Calculated properties

crystal, space group, case, measured, functional, result
BaAg₂PbS₃, "R-3m, rhombohedral", -, -, hybrid DFT (HSE06), calculated band gap 1.38 eV
LuInSe₂, "R-3m, rhombohedral", -, -, hybrid DFT (HSE06), volume 27.8 Å³ per atom
Li2ZrTeO6, R3, -, band gap 4.06 eV, hybrid DFT (HSE06), calculated band gap 4.86 eV
LaPt₂Be₂, "I4/mmm, tetragonal", -, -, DFT (r2SCAN), net moment 0.00 μB per atom
KFeS₂, "C2, monoclinic", -, KFeS2 (C2/c): volume 24.80 Å³/atom (diffraction), DFT (r2SCAN), volume 26.3 Å³ per atom
Sc₆AlSn, "P-6m2, hexagonal", -, -, DFT (PBE), net moment 0.35 μB per atom
Li₂CoCl₄, "Cmmm, orthorhombic", "j: 0.44, double counting: following, kelvin: 600", -, "PBEsol+DMFT at 600 K with J = 0.44 eV, paramagnetic", paramagnet's largest lasting local moment along one axis by DMFT 2.9 μB; largest instantaneous local moment along one axis by DMFT 2.88 μB
Ag₂SiF₆, "P-3m1, trigonal", -, -, DFT (r2SCAN), volume 11.8 Å³ per atom
NaIn₂F₇, "C2, monoclinic", -, -, DFT (r2SCAN), density 5.23 g/cm³; energy above competing phases 17 meV/atom; cohesive energy 4.04 eV/atom
Ni₄Co₃MnO₈, "R-3m, rhombohedral", -, -, DFT (r2SCAN), energy of formation -1.22 eV per atom
CsBiHf₂O₆, "Pmc2₁, orthorhombic", compare: mixture, -, LDA against the same mixture, energy in LDA above the mixture of its competing phases 20 meV per atom
PdP₂, "Pnma, orthorhombic", -, "PdP2 (NiP2 type, C2/c): density 5.631 g/cm³ (calculated from the unit cell)", DFT (r2SCAN), density 5.48 g/cm³; energy above competing phases 67 meV/atom; cohesive energy 4.05 eV/atom; states at Fermi level 0.17 per eV per atom
LaBi₂O₄Cl, "P4/mmm, tetragonal", -, -, DFT (r2SCAN), net moment 0.00 μB per atom
defect chalcopyrite CdAl2Se4, I-4, -, -, HSEsol, net moment 0.00 μB per atom
Rb₃Mn₂Cl₇, "I4/mmm, tetragonal", -, "density 3.01 g/cm³ (Sr3Ti2O7 type, immersion)", r2SCAN+rVV10, density 3.15 g/cm³; energy above competing phases -2 meV/atom; cohesive energy 3.59 eV/atom
(C₄N₂Cl₄)(Cl₂), "P-1, triclinic", -, -, r2SCAN+D4, energy of formation -0.06 eV per atom